r²SCAN+D3(BJ) predicts that a 2D sheet of Ga2S3 (gallium sulfide) (Cmc2_1, No. 36) (2-layer slab) (remark: doubtful) has an orientationally averaged effective hole mass (harmonic average) of 1.631 m0.
r2SCAN predicts that substitutional Rb on the Sr site in SrTiVO5 (strontium titanium vanadium oxide) (C2/c, No. 15) (substituted fraction x = 1/4) (remark: doubtful: the cells may differ in a second way, such as a distortion that only some of them made, so their differences needn't come from the stated change) has a substitution energy of 2.49 eV.
HSE06 predicts that a neutral Ti-site vacancy in BaTiN2 (barium titanium nitride) (P4/nmm, No. 129) (cell size N_atoms = 32) has a calculated widest gap in the density of states around EF of 1.320 eV, a calculated HOMO-LUMO energy gap ΔEHL of 0.000 eV, a M_tot per cell of 4 Bohr magnetons and a largest local magnetic moment (spin contribution) of 0.979 Bohr magnetons.
MS-PBEl gives Sr7CaSb2As2 (Immm, No. 71) (near configuration) (remark: doubtful: it includes the strain energy of another functional's geometry) a defect–defect interaction energy (negative if attractive) of -0.023 eV.
r2SCAN gives intermetallic Ta4Nb4Ru (I4/mmm, No. 139) an average DOS within approximately ±0.4 eV of the Fermi level of 0.993 states/eV per atom and an energy relative to the composition-weighted average of Ta8Ru and Nb8Ru in their I4/mmm forms of 26.74 meV per atom.
PBEsol predicts that intermetallic ZrPdHg2 (P4/mmm, No. 123) has an average DOS within approximately ±0.4 eV of the Fermi level of 0.874 states/eV per atom.
PET-OMat-S (machine-learned potential) gives Ta5Mn4Fe (P4/mmm) a minimum optical phonon frequency ω_min at the Γ point (imaginary modes negative) of 51.99 cm^-1.
r2SCAN predicts that substitutional Mn on the Co site in intermetallic Mo2Rh3Co3 (P-6m2, No. 187) (substituted fraction x = 1/9) has an average DOS within approximately ±0.4 eV of the Fermi level of 0.713 states/eV per atom, a spin polarization near the Fermi level of -6.22 %, a M_tot per cell of 12.47 Bohr magnetons and a largest local magnetic moment (spin contribution) of 3.464 Bohr magnetons.
HISS gives InGaPSb (I212121) a calculated widest gap in the density of states around EF of 1.471 eV and a calculated HOMO-LUMO energy gap ΔEHL of 1.471 eV.
HSE06 predicts that Ti8Al2CN3O2 (Cm, No. 8) has an average DOS within approximately ±0.4 eV of the Fermi level of 0.307 states/eV per atom.
SevenNet-0 (machine-learned potential) gives AgZnPO4 (I-4) an elastic constant C44 of 20.72 GPa, a Poisson's ratio from the Hill-averaged bulk and shear moduli of 0.382, a longitudinal wave velocity of the polycrystalline aggregate of 4.631 km s⁻¹, a speed of sound (shear waves, polycrystal) of 2.025 km s⁻¹ and a Debye temperature (elastic) of 277.1 K.
optB88-vdW gives Mg2Co3CuO8 (magnesium cobalt copper oxide) (R3m, No. 160) a largest local magnetic moment (spin contribution) of 0.418 Bohr magnetons.
PBEsol+SOC gives the intermetallic MnGaAl2 (100) surface (I4/mmm, No. 139) (3.7 Å thin film) an average DOS within approximately ±0.2 eV of the Fermi level of 0.781 states/eV per atom, a largest local magnetic moment (spin contribution) of 1.375 Bohr magnetons and a maximum absolute m_orb over all atomic sites of 0.040 Bohr magnetons.
r²SCAN+rVV10 predicts that ordered WTe1.5S0.5 (Cm, No. 8) has a bulk modulus B of 42 GPa.
r2SCAN gives intermetallic TiVMoCo (P4mm, No. 99) an E_f of -0.11 eV/atom.
HISS gives Pd2Sn4Sb (R-3m) an average DOS within approximately ±0.4 eV of the Fermi level of 0.394 states/eV per atom.
r²SCAN+D3(BJ) predicts that a neutral La interstitial in La6CN2O3 (C2/m, No. 12) (36-atom supercell, referenced to the pure elements) has an E_f of 5.70 eV.
HISS predicts that the intermetallic Mg2TaPt3 (110) surface (P4/mmm, No. 123) (8.1 Å thin film) has a WF of 4.50 eV.
SCAN gives the (10-10) surface of LiIO3 (P63) (14.0 Å film) an ionization energy of 6.78 eV.
HSE06 predicts that substitutional Sb on the P site (next to 4 Cu and 3 Zr) in Zr2Cu2P3 (zirconium copper phosphide) (P-1, No. 2) (substituted fraction x = 1/12) has a substitution energy of 1.83 eV.
HSE06 predicts that substitutional Ni on the Cu site in intermetallic Ag2CuAl2 (R3m, No. 160) (substituted fraction x = 1/7) (remark: doubtful: it includes the strain energy of another functional's geometry) has a substitution energy of -0.18 eV.
r2SCAN gives a (001)-oriented surface of Sc2InN (scandium indium nitride) (Cmcm, No. 63) (4.5 Å thin film) a mean nearest-neighbour distance of 2.388 angstrom, a slab thickness between the outermost nuclei of 2.743 angstrom and a minimum interatomic distance of 2.151 angstrom.
r2SCAN gives MnBi2S4 (P-1) (remark: not the ground state) a largest local magnetic moment (spin contribution) of 4.482 Bohr magnetons.
vdW-DF-C09 gives Ba2LaRuO6 (barium lanthanum ruthenium oxide) (P-1, No. 2) (remark: not the ground state; doubtful: differences from other cells or methods may come from unequal k-meshes, smearings or other settings) a largest local magnetic moment (spin contribution) of 1.857 Bohr magnetons. In experiments on it, the ordered moment is 1.96 μB (powder, for Ru, neutron diffraction).